HfN3Nb2 (I4/mmm) | PW91 | formation energy per atom: -1.52 eV/atom
BaMg4Sb4Sr (C2/m) | GGA-PBEsol | bulk modulus B: 40 GPa
N2NbTa (P-6m2) | GGA-PBEsol | density of states N(E) averaged over approximately EF ± 0.2 eV: 0.077 states/eV per atom | modulus of rigidity (Hill average): 243.1 GPa | aggregate Young's modulus Y (VRH): 592.2 GPa | C11: 639.4 GPa | C12: 217.8 GPa | C13: 153.3 GPa
C3Ta2Ti (I4/mmm) | r²SCAN | atomic volume: 10.8 Å³ per atom
ZrO2 (P42/nmc), at 7.5 GPa | GGA-PBEsol | atomic volume: 10.7 Å³ per atom [measured: ZrO2 (P42/nmc) at ambient pressure: volume 11.13 Å³/atom (diffraction)]
alpha-H2Mg (P4_2/mnm), under 2.5 GPa | GGA-PBEsol | C33: 144.8 GPa | C44: 39.19 GPa | Poisson's ratio νH in the Hill approximation: 0.299
AsKSn (P6_3mc) | PET-OMAD-S+D3(BJ) (machine-learned potential) (remark: without LO-TO splitting) | highest phonon wavenumber at q = 0 (without LO–TO splitting): 221 cm^-1
antifluorite K2Te | PBE0 | theoretical minimum direct energy gap: 3.763 eV